First-principles data

formula	space group	case	experimental value	theory	remark	calculated band gap [eV]
In2GaBAlSb5	C2, monoclinic	-	-	LDA	-	0.00
Ga3PSb2	Imm2	(010) surface, 19.0 Å film	-	HSE06	doubtful: the step to a band edge, which was taken from another method's bands, may not hold here	0.92
Ag8LiNaCl10	P-1, triclinic	-	-	B3LYP	-	3.21
NbYO4	P2_1, monoclinic	(100) slab, 15.3 Å film	bulk NbYO4 (monoclinic fergusonite, C2/c): band gap = 4.56 eV (powder, 300 K, diffuse reflectance)	HSE06@PBE	-	4.53